Computed values

| formula | space group | system | method | remark | theoretical VBM–CBM gap [eV] | measured |
|---|---|---|---|---|---|---|
| monoclinic Al5As2Sb3 | #8 | - | HSE06 hybrid DFT | - | 1.7 | - |
| monoclinic Zr6MoAg | #12 | (100)-oriented surface, 9.3 Å film | GGA-PBEsol | - | 0.0 | - |
| ScNbO4 | C2/c | (010) surface, 10.5 Å film | DFT-LDA | doubtful: the cells may differ in a second way, such as a distortion that only some of them made, so their differences needn't come from the stated change | 3.4 | bulk ScNbO4 (monoclinic wolframite-type, P2/c): band gap = 4.8 eV (powder, UV-vis diffuse reflectance) |
| tetragonal Ca4FeO5 | #87 | (110)-oriented surface, 10.4 Å film | r2SCAN+rVV10 | - | 0.0 | - |
| trigonal SrLaPt2As2 | #164 | (11-20)-oriented surface, 6.4 Å film | r2SCAN meta-GGA | - | 0.0 | - |
| monoclinic WSnS4 | #8 | 2D form, 4 layers | HSE06 hybrid DFT | - | 0.0 | - |
| tetragonal TaRu3Al2 | #123 | (110)-oriented surface, 8.7 Å film | HSE06 hybrid DFT | - | 0.0 | - |
| hexagonal VNiGa | #194 | (11-20)-oriented surface, 4.1 Å film | HSEsol+SOC | - | 0.0 | - |
| orthorhombic KAu3Sn3 | #59 | (100)-oriented surface, 4.7 Å film | r2SCAN meta-GGA | doubtful: the gap is so narrow that the bands may be crossed or inverted | 0.0 | - |
| orthorhombic ZrMoGe | #62 | (001)-oriented surface, 8.3 Å film | GGA-PBEsol | - | 0.0 | - |
| monoclinic CaNb2O6 | #12 | - | HSE12s | - | 5.6 | - |
| cubic MgLa2Al | #225 | (110)-oriented surface, 8.1 Å film | HSE06 hybrid DFT | - | 0.0 | - |
| orthorhombic BaRu2Ge2 | #70 | (010)-oriented surface, 15.7 Å film | GGA-PBEsol | - | 0.0 | - |
| tetragonal Ca3Ag2 | #127 | (100)-oriented surface, 16.0 Å film | HSE06 hybrid DFT | - | 0.0 | - |
| cubic AmP | #225 | (110)-oriented surface, 10.0 Å film | PBEsol+SOC | - | 0.0 | - |
| trigonal CoNi3Cu2 | #164 | (0001)-oriented surface, 6.1 Å film | HSE12s | - | 0.0 | - |
| BaSr2Nb2O8 | R3m | - | r2SCAN meta-GGA | - | 5.0 | - |
| Zr2Pt2SiGe | Pmn21 | - | HSE06 hybrid DFT | - | 0.0 | - |
| tetragonal MgBeSn2As4 | #82 | (100)-oriented surface, 8.7 Å film | HISS | - | 1.3 | - |
| Ba3LaO4 | C2/m | - | HSE06 hybrid DFT | - | 0.0 | - |
| tetragonal RhPt4Al5 | #83 | (110)-oriented surface, 4.8 Å film | HSE06 hybrid DFT | - | 0.0 | - |
| tetragonal ScAsTe | #129 | (100)-oriented surface, 9.7 Å film | HSE12s+SOC | - | 0.0 | - |
| tetragonal Sc5PdGa4 | #123 | (110)-oriented surface, 7.0 Å film | HSE06 hybrid DFT | - | 0.0 | - |
| PdCoIn4 | P4/mmm | - | DFT-LDA | - | 0.0 | - |